formula	space group	system	functional	ionization energy [eV]	measured
magnesium zinc oxide (Mg2ZnO3)	Immm, No. 71	(001)-oriented surface, 4.5 Å thick film	PBEsol	3.9	-
PbBr2	P-3m1	sheet, 3 layers	PBE	6.8	-
beta-GaSe	-	2D sheet, 2-layer-thick film	PBE+D3(BJ)	5.5	GaSe (P-6m2): ionisation energy = 5.4 eV (ultraviolet photoemission in ultrahigh vacuum)
Ga2AlAs2Sb(100) slab	I-4m2, No. 119	8.4 Å thick film	HSE06	5.2	-